compound	symmetry	method	result	measured
TlFe(AsO4)2	I-4m2	r2SCAN+U	maximum sphere-projected spin moment 4.14 Bohr magnetons	-
Tl-2212 (Tl-2212)	-	r2SCAN	maximum sphere-projected spin moment 0.44 Bohr magnetons	-
Na2PdF5	C2/m	r2SCAN	maximum sphere-projected spin moment 0.44 Bohr magnetons	-
Mn6Ga2CN	Fm-3m	r2SCAN	maximum sphere-projected spin moment 2.95 Bohr magnetons; energy difference E_non-AM − EAM between the most stable non-altermagnetic and altermagnetic orders -71 meV per magnetic atom	-
K4NpO5	P-1	r2SCAN+U	maximum sphere-projected spin moment 1.04 Bohr magnetons	-
Ti3TaMn8	P3m1	r2SCAN	maximum sphere-projected spin moment 2.87 Bohr magnetons	-
Hf8CoAu2	C2/m	r2SCAN	maximum sphere-projected spin moment 1.64 Bohr magnetons	-
MgTaCo2	P4/mmm	r2SCAN	maximum sphere-projected spin moment 1.26 Bohr magnetons	-
Cs3RuCl7	P4/mbm	r2SCAN+rVV10	maximum sphere-projected spin moment 1.35 Bohr magnetons; energy difference E_non-AM − EAM between the most stable non-altermagnetic and altermagnetic orders -4.6 meV per magnetic atom	-
Cr3AlB4	Pmmm	r2SCAN	maximum sphere-projected spin moment 1.53 Bohr magnetons	-
LiGd4AuO8	Cmmm	r2SCAN	maximum sphere-projected spin moment 6.86 Bohr magnetons	-
CaMnSb3	Pbcm	r2SCAN	maximum sphere-projected spin moment 3.80 Bohr magnetons; energy difference E_non-AM − EAM between the most stable non-altermagnetic and altermagnetic orders -65 meV per magnetic atom	-
Gd3YO6	R-3	r2SCAN	maximum sphere-projected spin moment 6.84 Bohr magnetons	-
U3NbSb5	P63/mcm	r2SCAN+rVV10	maximum sphere-projected spin moment 2.54 Bohr magnetons; energy difference E_non-AM − EAM between the most stable non-altermagnetic and altermagnetic orders -22 meV per magnetic atom	-
CrFeAs4	P2/m	r2SCAN	maximum sphere-projected spin moment 2.51 Bohr magnetons	-
Mn6FeRu5	Immm	r2SCAN	maximum sphere-projected spin moment 3.46 Bohr magnetons	-
Sc6MnPd5	Immm	r2SCAN	maximum sphere-projected spin moment 4.07 Bohr magnetons	-
SrAg2ScF8	P-1	r2SCAN	maximum sphere-projected spin moment 0.33 Bohr magnetons	-
Y5Co2	C2/c	r2SCAN	maximum sphere-projected spin moment 0.94 Bohr magnetons; energy difference E_non-AM − EAM between the most stable non-altermagnetic and altermagnetic orders -10 meV per magnetic atom	-
η-manganese(II) nitride	-	r2SCAN	maximum sphere-projected spin moment 3.39 Bohr magnetons	ordered moment = 3.4 μB (for Mn, 11 K, neutron powder diffraction)
Zn2NiV3O8	C2	r2SCAN+U	maximum sphere-projected spin moment 1.67 Bohr magnetons	-
La3Fe2Sn7	Cmmm	r2SCAN	maximum sphere-projected spin moment 2.45 Bohr magnetons	-
TiCo6Al5	Cmmm	r2SCAN	maximum sphere-projected spin moment 0.75 Bohr magnetons	-
RhPt7Bi2Sb2	I4/mmm	r2SCAN	maximum sphere-projected spin moment 1.12 Bohr magnetons	-